Computed values

Formula & Space group & System & Functional & Remark & Result & observed \\
\hline
CdLi₂SiS₄ & I4̄, No. 82 & -3% [001] uniaxial strain & WC & doubtful: it includes the strain energy of another functional's geometry & strain energy Es -0.390 meV atom⁻¹ & - \\
Al2SeS & P-6m2 & on the lattice of Ga2SeS & GW (G0W0 from PBE) & - & theoretical Eg^dir 3.150 eV & - \\
barium zirconium sulfide & P3m1, No. 156 & - & MACE-MPA-0 (machine-learned potential) & - & frequency of the lowest Γ-point optical mode (negative values denote imaginary frequencies) 58.67 cm^-1 & - \\
K2TaNbO6 & P4/mmm & at 2 GPa & rSCAN & doubtful & CBM effective mass 0.42 m₀ & - \\
InAlSb2 & P-4m2 & - & PBEsol & - & frequency of the lowest Γ-point optical mode (negative values denote imaginary frequencies) 47.11 cm^-1 & - \\
monazite-type bismuth phosphate & - & - & PBEsol & - & V/N 12.3 Å³ per atom & BiPO4 (P21/m): volume 13.44 Å³/atom (diffraction) \\
lithium copper bromide LiCuBr₂ & - & ultrathin sheet, εyy = +1%, other strain components zero, y in-plane and ⊥ shortest lattice vector & PBE & - & strain energy Es 0.171 meV atom⁻¹; 2D uniaxial stress σ (positive in tension) 0.155 N/m & - \\
ScSnGeSbSe5 & P3m1 & +2% biaxial strain in the (0001) plane, other dimensions held & optB88-vdW & - & theoretical electronic band gap 0.69 eV & - \\
B2 ZrRu & Pm-3m & - & CHGNet 0.3.0 (machine-learned potential) & without LO-TO splitting & highest optical phonon frequency at Γ 44 cm^-1 & - \\
ordered Hg₀.₅Cd₀.₅Se & P3m1, No. 156 & at 3 GPa & rev-vdW-DF2 & - & theoretical electronic band gap 0.00 eV & - \\
Ca2TiSnO6 & P4/mmm & - & PBEsol & doubtful & directionally averaged hole effective mass (harmonic mean) 1.159 m₀ & - \\
CoPt2Cu & P-6m2 & - & EAM (force field) & - & bulk modulus 206 GPa & - \\
magnesium cobalt carbide MgCoC & P6₂22, No. 180 & - & PBE & - & maximum local spin moment 0.000 Bohr magnetons & - \\
palladium nickel germanide PdNi₃Ge₄ & Pm, No. 6 & - & AM05 & doubtful: it includes the strain energy of another functional's geometry & enthalpy of formation -0.36 eV atom⁻¹ & - \\
hafnium platinum telluride HfPt₃Te₈ & C2/m, No. 12 & - & PBE+D3(BJ) & - & theoretical electronic band gap 0.00 eV & - \\
SnSiGe2 & P3m1 & +2% biaxial strain in the (0001) plane, other dimensions held & LDA & - & DOS within ~0.2 eV of EF 0.056 states/eV per atom; strain energy Es 9.493 meV atom⁻¹; average in-plane stress (σxx + σyy)/2 (tensile > 0) 3.098 GPa & - \\